DFT results

Ag₃TiF₇ [Cm] / PBEsol / volume per atom 13.5 A^3/atom
CsZnAs [Cmcm] / optB88-vdW / calculated VBM–CBM gap 0.16 eV
Sc₃InO₆ [P-3m1] / SevenNet-l3i5 (machine-learned potential) / bulk modulus 149 GPa
MgZn₂S₃ [I-4m2], [001]–[110] shear strain: +1.5% / HSE06 / calculated VBM–CBM gap 3.64 eV
Mg₂BeHgZn₂Te₆ [C2] / DD-r2SCANH / calculated E_g (direct) 2.391 eV
Ga4AlPAs4 [R3m], -0.75% biaxial strain in the (0001) plane / TM / calculated VBM–CBM gap 1.03 eV
Ag₂Sn [P-1] / HSEsol / calculated VBM–CBM gap 0.00 eV
Ba₄H₄At₃Br [I4mm] / r2SCAN / ε_s 9.7
AuIn2 [Fm-3m], -0.5% biaxial strain in the (110) plane / MACE-MPA-0 (machine-learned potential) / energy relative to the unstrained structure 0.274 meV per atom / mean in-plane normal stress in the tension-positive convention -0.354 GPa
zincblende ZnSe, uniaxial strain ε = +3% along [001] / r2SCAN / calculated E_g (direct) 1.773 eV; vs experimental value: unstrained ZnSe (F-43m): band gap = 2.8 eV (0 K)
TiMnTe₄ [P-3m1] / r2SCAN+rVV10 / volume per atom 27.1 A^3/atom
RuIr₃O₈ [R-3] / r2SCAN / volume per atom 9.6 A^3/atom
RuRh₂Pt [I-4m2] / PET-OMat-S (machine-learned potential) (remark: without LO-TO splitting) / highest-frequency Γ mode without LO–TO splitting 204 cm-1
alpha-quartz SiO₂ / LDA / calculated VBM–CBM gap 5.85 eV; vs experimental value: band gap = 9.0 eV (quartz, approximate)
Rb₄Sr₄AsPBi₂ [I4mm], in the unit cell of Cs₄Sr₄AsPBi₂ / evGW0@r2SCAN / calculated VBM–CBM gap 1.56 eV
PtCu₄ [I4/m] / EAM (force field) / volume per atom 11.7 A^3/atom
In4GaP2Sb3 [R3m], +2% biaxial strain in the (0001) plane / SevenNet-l3i5+D3(BJ) (machine-learned potential) (remark: without LO-TO splitting) / highest-frequency Γ mode without LO–TO splitting 352 cm-1
BaInAl [I4/mmm] / PBEsol / minimum optical phonon frequency ω_min at the Γ point (imaginary modes negative) 59.84 cm-1
Hf3Zn [P4/mmm] / r2SCAN / E_f -0.12 eV per atom
Zr₄B₂SnGe [P-6m2] / PET-MAD-S 1.6 (machine-learned potential) / E_f -0.64 eV per atom
InAlB₂N₄ [Pm] / revPBE0 / calculated VBM–CBM gap 4.25 eV
Ba₃AsBr₃ [Pm-3m] / PBEsol / bulk modulus 29 GPa
HgAlInSe₄ [I-4] / LDA / E_f -0.54 eV per atom
GaBNP [P3m1] / r2SCAN-L / volume per atom 11.9 A^3/atom
CsPbGaCl6 [P312], on the lattice of CsPbInCl6 / HSE06 / calculated VBM–CBM gap 4.64 eV
SrZn₂Ge₂ [P-3m1] / HSE12 / calculated VBM–CBM gap 0.00 eV; vs experimental value: SrZn2Ge2 (I4/mmm): band gap = 0 eV (metallic, no gap)
ZrIn₃ [I4/mmm], biaxially strained by +1.2% in the (001) plane / HSEsol / volume per atom 22.0 A^3/atom
Y₂HfN₃ [C2/m] / WC / DOS within ~0.4 eV of E_F 0.184 states/eV per atom
lime (CaO) / r2SCAN / Hill-averaged shear modulus G_H 82.35 GPa / isotropic Young's modulus in the Voigt–Reuss–Hill (VRH) scheme 200.2 GPa / second-order elastic constant C11 235.1 GPa / second-order elastic constant C12 58.39 GPa / second-order elastic constant C44 78.56 GPa / Poisson's ratio (Voigt–Reuss–Hill average) 0.216; vs experimental value: shear modulus = 80.59 GPa (B1), Young's modulus = 200 GPa (ceramic), C11 = 220.5 GPa (single crystal, 300 K, resonant ultrasound spectroscopy), C12 = 60 GPa, C44 = 80.03 GPa (single crystal, 300 K, resonant ultrasound spectroscopy), Poisson's ratio = 0.21 (polycrystal, 298 K)
Ca2CdAsSb [Cmc21] / LDA / harmonic mean of the directional hole effective masses 0.287 mₑ
HfReSn₂S₈ [C2/m] / PBEsol / DOS within ~0.4 eV of E_F 0.487 states/eV per atom / Hill-averaged shear modulus G_H 23.06 GPa / isotropic Young's modulus in the Voigt–Reuss–Hill (VRH) scheme 56.86 GPa / Poisson's ratio (Voigt–Reuss–Hill average) 0.233 / longitudinal wave velocity of the polycrystalline aggregate 3.528 km/s / transverse elastic wave velocity in the polycrystal 2.082 km/s
AgAl₃ [Cmcm] / PBEsol / DOS within ~0.2 eV of E_F 0.357 states/eV per atom